{"compound": "thallium copper selenide (TlCuSe)", "space_group": "P4/nmm, no. 129", "method": "BEEF-vdW", "heat of formation [eV per atom]": -0.2, "lab value": "formation enthalpy -81.37 kJ/mol (298 K, EMF of cells with a Cu+ solid electrolyte)"}
{"compound": "C8H8N2O2", "space_group": "C2/c, no. 15", "system": "P = 3 GPa", "method": "TASK", "remark": "doubtful", "harmonic average of the effective mass of holes over crystal directions [m_e]": 2.965}